compound	space group	system	functional	remark	result	experimental value
YNiB2	Amm2, no. 38	at 6 gigapascals	DFT-HSE06	-	near-Fermi-level density of states (DOS, window half-width ≈ 0.2 eV) 0.373 states/eV per atom; average Fermi velocity 3.810 10⁵ m/s	-
MoPt	P4/mmm, no. 123	-	optB88-vdW	-	near-Fermi-level density of states (DOS, window half-width ≈ 0.2 eV) 0.958 states/eV per atom; average Fermi velocity 4.300 10⁵ m/s	-
TiIr4Al3	I4/mmm, no. 139	-	r²SCAN-L	-	near-Fermi-level density of states (DOS, window half-width ≈ 0.2 eV) 0.307 states/eV per atom	-
Hf2Ti2O	P4/mmm, no. 123	under uniaxial strain of +2% in the [110] direction	MGGAC	-	near-Fermi-level density of states (DOS, window half-width ≈ 0.2 eV) 0.623 states/eV per atom	-
Au2In2B	Immm, no. 71	lattice parameters set to Ir2In2B values	r²SCAN+SOC	-	near-Fermi-level density of states (DOS, window half-width ≈ 0.2 eV) 0.346 states/eV per atom	-
Nb3Mo3PtAl	Pmm2	-	DFT-r2SCAN	-	near-Fermi-level density of states (DOS, window half-width ≈ 0.2 eV) 1.065 states/eV per atom	-
Hf2O	P-3m1	on the lattice of Ti2O	DFT (LDA)	-	near-Fermi-level density of states (DOS, window half-width ≈ 0.2 eV) 0.249 states/eV per atom; average Fermi velocity 5.704 10⁵ m/s	-
Nb2NiSi2	P4/mbm, no. 127	-	DFT-PBEsol	-	near-Fermi-level density of states (DOS, window half-width ≈ 0.2 eV) 0.581 states/eV per atom; polycrystalline shear modulus in the Voigt-Reuss-Hill approximation 100.6 GPa; aggregate Young's modulus Y (VRH) 259.2 GPa; elastic stiffness constant C11 308.5 GPa; elastic stiffness constant C12 120.1 GPa; elastic stiffness constant C13 179.4 GPa	-
Mg3AgCu2	P4/mmm, no. 123	-	optB88-vdW	-	near-Fermi-level density of states (DOS, window half-width ≈ 0.2 eV) 0.304 states/eV per atom	-
rhombohedral LaFeO3	R-3c	-	DFT (LDA)	-	near-Fermi-level density of states (DOS, window half-width ≈ 0.2 eV) 0.625 states/eV per atom; spin polarisation in the vicinity of the Fermi level -69.54 %; maximum site-projected spin moment 2.153 Bohr magnetons	LaFeO3 (Pnma): ordered moment 4.4 μB (for Fe, 110 K, neutron powder diffraction)
ordered Sr0.5Ca0.5PtGa	P-3m1, no. 164	-	DFT-r2SCAN	-	near-Fermi-level density of states (DOS, window half-width ≈ 0.2 eV) 0.553 states/eV per atom; ħω_p (directional average) 5.517 eV; Drude ħω_p (ab-plane component) 6.415 eV; bare c-axis plasma frequency ωp,c 3.002 eV; orientationally averaged ρλ figure of merit 12.48 10⁻¹⁶ Ω m²; in-plane ρλ product 9.610 10⁻¹⁶ Ω m²	-
TiHfSb	I4/mmm, no. 139	lattice parameters set to TiTaSb values	MS2	-	near-Fermi-level density of states (DOS, window half-width ≈ 0.2 eV) 0.947 states/eV per atom	-
W2Au3Zn	P4/mmm	-	DFT-r2SCAN	-	near-Fermi-level density of states (DOS, window half-width ≈ 0.2 eV) 0.575 states/eV per atom; ħω_p (directional average) 6.115 eV; Drude ħω_p (ab-plane component) 6.926 eV; bare c-axis plasma frequency ωp,c 4.028 eV; orientationally averaged ρλ figure of merit 8.916 10⁻¹⁶ Ω m²; in-plane ρλ product 6.881 10⁻¹⁶ Ω m²	-
MgRhNiIn	F-43m, no. 216	-	r²SCAN+rVV10	-	near-Fermi-level density of states (DOS, window half-width ≈ 0.2 eV) 0.533 states/eV per atom; average Fermi velocity 4.590 10⁵ m/s	-
Pt3Cu	I4/mmm, no. 139	-	DFT-r2SCAN	-	near-Fermi-level density of states (DOS, window half-width ≈ 0.2 eV) 1.200 states/eV per atom; average Fermi velocity 2.706 10⁵ m/s; ħω_p (directional average) 5.017 eV; Drude ħω_p (ab-plane component) 5.271 eV; bare c-axis plasma frequency ωp,c 4.465 eV; orientationally averaged ρλ figure of merit 7.697 10⁻¹⁶ Ω m²	-
Mg2Rh4AlSi	P4/mmm, no. 123	-	AM05	-	near-Fermi-level density of states (DOS, window half-width ≈ 0.2 eV) 0.180 states/eV per atom	-
Zr2PtPdAl2	P-6m2, no. 187	lattice parameters set to Zr2PtPdGa2 values	DFT-PBEsol	-	near-Fermi-level density of states (DOS, window half-width ≈ 0.2 eV) 0.610 states/eV per atom; ħω_p (directional average) 5.133 eV; Drude ħω_p (ab-plane component) 3.517 eV; bare c-axis plasma frequency ωp,c 7.370 eV; orientationally averaged ρλ figure of merit 10.09 10⁻¹⁶ Ω m²; in-plane ρλ product 20.59 10⁻¹⁶ Ω m²	-
MgHfPtZn	F-43m, no. 216	at 15 gigapascals	DFT-PBEsol	-	near-Fermi-level density of states (DOS, window half-width ≈ 0.2 eV) 0.399 states/eV per atom; average Fermi velocity 4.091 10⁵ m/s	-
ordered TiRh2Si0.5Ge0.5	Cmmm, no. 65	+0.75% (001) biaxial strain	DFT-PBEsol	-	near-Fermi-level density of states (DOS, window half-width ≈ 0.2 eV) 0.455 states/eV per atom; strain-induced change in total energy 2.322 meV atom⁻¹; average in-plane stress (σxx + σyy)/2 (tensile > 0) 3.599 GPa	-
LaAu	Cmcm	-	vdW-DF	-	near-Fermi-level density of states (DOS, window half-width ≈ 0.2 eV) 0.818 states/eV per atom; average Fermi velocity 4.222 10⁵ m/s	-
Hf3S2SeTe3	R3	-1% biaxial strain in the (0001) plane	r²SCAN+rVV10	-	near-Fermi-level density of states (DOS, window half-width ≈ 0.2 eV) 0.119 states/eV per atom	-
Co5Si	Cmmm	-	optB88-vdW	-	near-Fermi-level density of states (DOS, window half-width ≈ 0.2 eV) 1.284 states/eV per atom; spin polarisation in the vicinity of the Fermi level -29.37 %; maximum site-projected spin moment 1.203 Bohr magnetons	-
AgAuSn	I4mm, no. 107	-	DFT-PBEsol	doubtful: the k-mesh, or the interpolation on it, may be too coarse	near-Fermi-level density of states (DOS, window half-width ≈ 0.2 eV) 0.295 states/eV per atom; average Fermi velocity 9.914 10⁵ m/s	-
Ti5Pd	Cmmm, no. 65	-	LDA (VWN)	-	near-Fermi-level density of states (DOS, window half-width ≈ 0.2 eV) 1.397 states/eV per atom	-
LuCoIrGe2	I-4m2	-	DFT (LDA)	-	near-Fermi-level density of states (DOS, window half-width ≈ 0.2 eV) 0.476 states/eV per atom	-
ordered Zr2PSe1.5S0.5	Pm, no. 6	-2.25% [100] uniaxial strain, lateral dimensions fixed	DFT-r2SCAN	doubtful	near-Fermi-level density of states (DOS, window half-width ≈ 0.2 eV) 0.323 states/eV per atom	-
Hf2NiAl3	R-3m, no. 166	-	DFT-PBEsol	-	near-Fermi-level density of states (DOS, window half-width ≈ 0.2 eV) 0.875 states/eV per atom; ħω_p (directional average) 3.600 eV; Drude ħω_p (ab-plane component) 3.350 eV; bare c-axis plasma frequency ωp,c 4.055 eV; orientationally averaged ρλ figure of merit 14.16 10⁻¹⁶ Ω m²; in-plane ρλ product 16.73 10⁻¹⁶ Ω m²	-
WMn2Pt	P4/mmm, no. 123	-	optB88-vdW	-	near-Fermi-level density of states (DOS, window half-width ≈ 0.2 eV) 0.821 states/eV per atom; average Fermi velocity 3.715 10⁵ m/s; spin polarisation in the vicinity of the Fermi level -35.15 %; maximum site-projected spin moment 1.182 Bohr magnetons	-
Sc3NiCu2	P4/mmm, no. 123	lattice parameters set to Sc3NiZn2 values	DFT-HSE06	-	near-Fermi-level density of states (DOS, window half-width ≈ 0.2 eV) 0.631 states/eV per atom	-
YbNi4Cd	F-43m	-3% biaxial strain in the (111) plane	OFR2	-	near-Fermi-level density of states (DOS, window half-width ≈ 0.2 eV) 1.107 states/eV per atom; strain-induced change in total energy 23.29 meV atom⁻¹; average in-plane stress (σxx + σyy)/2 (tensile > 0) -9.325 GPa	-
HfMoS3Te	P3m1, no. 156	-	HSE06+D3(BJ)	doubtful: the cells may be in different spin or electronic states, so their differences needn't come from the stated change	near-Fermi-level density of states (DOS, window half-width ≈ 0.2 eV) 0.449 states/eV per atom	-
CuGePS	R3m, no. 160	lattice parameters set to CuGePSe values	DFT-PBEsol	-	near-Fermi-level density of states (DOS, window half-width ≈ 0.2 eV) 0.107 states/eV per atom	-